Benchmark for C6H4PbS2 (P21/c)

Volume: measured: 13.05 Å³/atom (293 K, diffraction) | calculated: r²SCAN+rVV10 12.84 Å³/atom